{"compound": "skutterudite iridium triarsenide", "method": "r2SCAN0", "G (polycrystalline average) [GPa]": 110, "Young's modulus of a randomly oriented polycrystal [GPa]": 269, "isotropic Poisson ratio ν": 0.221, "stiffness matrix element C11 [GPa]": 319, "stiffness matrix element C12 [GPa]": 81.2, "stiffness matrix element C13 [GPa]": 81.2}
{"compound": "AlPd₂", "space_group": "Pnma, no. 62", "method": "HSEsol", "cell volume per atom [Å^3/atom]": 14.0}
{"compound": "chromium monosilicide", "space_group": "P2₁3, no. 198", "measured": "a = 4.629 Å (cubic B20, X-ray diffraction)", "method": "optB88-vdW", "a-axis lattice constant [Å]": 4.603}
{"compound": "Pb5Ge3O11", "space_group": "P3", "measured": "band gap = 3.2 eV (single crystal, approximate)", "method": "r2SCAN+rVV10", "computed band gap [eV]": 2.63}
{"compound": "CsYZnSe3", "space_group": "Cmcm", "method": "HSE06", "enthalpy of formation [eV atom⁻¹]": -1.62}
{"compound": "zinc blende aluminum monophosphide", "space_group": "F4̄3m, no. 216", "measured": "Debye temperature = 687 K (300 K)", "method": "optB88-vdW", "v_L [km s⁻¹]": 8.00, "v_T [km s⁻¹]": 4.58, "Debye characteristic temperature [K]": 546}
{"compound": "chalcopyrite zinc tin diphosphide", "measured": "bulk modulus = 69.4 GPa (chalcopyrite, 298 K)", "method": "PET-OMAD, Reuss's bound at 300 K, on a structure that the potential relaxed and DFT didn't", "bulk modulus [GPa]": 68}
{"compound": "Bi₂Cs₃I₆Cl₃", "space_group": "P3̄m1, no. 164", "method": "r2SCAN, corrected for spin-orbit coupling", "enthalpy of formation [eV atom⁻¹]": -1.26}
{"compound": "α-tellurium(IV) oxide", "space_group": "P4₁2₁2, no. 92", "measured": "static permittivity = 23.44 (single crystal)", "method": "LDA", "static dielectric constant κ": 27.0}
{"compound": "SbSBr", "space_group": "Pnma", "system": "on the r2SCAN+rVV10 structure", "measured": "band gap = 2.2 eV (single crystal, photoconductivity spectrum)", "method": "G0W0 from PBE", "computed band gap [eV]": 2.47}
{"compound": "joegoldsteinite (manganese thiochromite)", "measured": "a = 10.055 Å (cubic)", "method": "vdW-DF-cx", "a-axis lattice constant [Å]": 9.932}
{"compound": "cubic La2O3", "space_group": "Ia-3", "measured": "volume = 18.62 Å³/atom (diffraction)", "method": "BLYP", "cell volume per atom [Å^3/atom]": 19.2}
{"compound": "B19 TiPt", "space_group": "Pmma", "method": "optB88-vdW", "magnetic moment per atom [Bohr magnetons per atom]": 0.00}
{"compound": "alpha-sodium tetrathioantimonate", "measured": "a = 7.163, c = 7.295 Å (tetragonal, synchrotron powder XRD)", "method": "AM05", "a-axis lattice constant [Å]": 7.181, "c [Å]": 7.323}
{"compound": "tetragonal dimanganese boride", "space_group": "I4/mcm, no. 140", "measured": "a = 5.148, c = 4.208 Å (CuAl2 type, X-ray diffraction)", "method": "BLYP", "a-axis lattice constant [Å]": 5.118, "c [Å]": 4.228}
{"compound": "CdGdCsSe₃", "space_group": "Cmcm, no. 63", "measured": "a = 4.278, b = 15.832, c = 11.155 Å (153 K, diffraction, on the paper's own axes)", "method": "PBE0", "a-axis lattice constant [Å]": 4.324, "b [Å]": 16.183, "c [Å]": 11.275}
{"compound": "stibnite antimony(III) sulfide", "measured": "a = 11.311, b = 3.836, c = 11.227 Å (300 K, powder XRD, on the paper's own axes)", "method": "r2SCAN+D3", "a-axis lattice constant [Å]": 11.465, "b [Å]": 3.837, "c [Å]": 11.204}
{"compound": "3C-carborundum", "measured": "refractive index = 2.647 (β, at 589 nm); SiC (phase not stated): size of the birefringence = 0.043 (single crystal, at 589 nm)", "method": "revPBE+D3", "remark": "of the electrons alone, at long wavelengths", "optical index n": 2.63, "optical birefringence": 0.000}
{"compound": "spinel cadmium iron oxide", "space_group": "Fd3̄m, no. 227", "measured": "band gap = 2.3 eV", "method": "optB86b-vdW", "computed band gap [eV]": 0.43}
{"compound": "HoPt3", "space_group": "Pm-3m", "measured": "a = 4.064 Å (X-ray powder diffraction)", "method": "PBEsol", "a-axis lattice constant [Å]": 4.047}
{"compound": "elemental thallium", "space_group": "P6₃/mmc, no. 194", "measured": "longitudinal speed of sound = 1630 m/s (293 K), transverse speed of sound = 480 m/s, Debye temperature = 96 K (moderate-temperature value)", "method": "LDA", "v_L [km s⁻¹]": 2.06, "v_T [km s⁻¹]": 0.742, "Debye characteristic temperature [K]": 80.5}
{"compound": "cyclohexasulfur (elemental sulfur)", "measured": "S (α, orthorhombic, Fddd): Debye temperature = 250 K (40 K)", "method": "r2SCAN", "v_L [km s⁻¹]": 2.59, "v_T [km s⁻¹]": 1.54, "Debye characteristic temperature [K]": 165}
{"compound": "SrGa2S4", "space_group": "Fddd", "method": "BLYP", "remark": "of the electrons alone, at long wavelengths", "optical index n": 2.25, "optical birefringence": 0.269}
{"compound": "YAuGe", "space_group": "P63mc", "measured": "volume = 20.52 Å³/atom (diffraction)", "method": "vdW-DF3-opt2", "cell volume per atom [Å^3/atom]": 20.7}
{"compound": "iron dibromide", "space_group": "P3̄m1, no. 164", "measured": "formation enthalpy = -59.5 kcal/mol (298 K)", "method": "r2SCAN+U+rVV10", "enthalpy of formation [eV atom⁻¹]": -0.84}
{"compound": "α-AuTi", "method": "LDA", "enthalpy of formation [eV atom⁻¹]": -0.48}
{"compound": "trirutile cobalt(II) tantalate", "measured": "static permittivity = 29 (ceramic, at microwave frequency)", "method": "PBE", "static dielectric constant κ": 38.1}
{"compound": "Lu5In3", "space_group": "P63/mcm", "method": "revPBE", "cell volume per atom [Å^3/atom]": 28.0}
{"compound": "cubic yttrium(III) oxide", "space_group": "Ia3̄, no. 206", "measured": "a = 10.6 Å", "method": "BLYP", "a-axis lattice constant [Å]": 10.756}
{"compound": "Cd₂SrSb₂", "space_group": "P3̄m1, no. 164", "method": "r2SCAN+D3", "computed band gap [eV]": 0.39}
{"compound": "dipotassium peroxide", "space_group": "Cmce, no. 64", "measured": "formation enthalpy = -496 kJ/mol (298 K)", "method": "r2SCAN", "enthalpy of formation [eV atom⁻¹]": -1.19}
{"compound": "2H-tungsten(IV) selenide", "measured": "a = 3.287, c = 12.983 Å (2H hexagonal, powder, 300 K, synchrotron XRD)", "method": "PBE0", "a-axis lattice constant [Å]": 3.286, "c [Å]": 14.768}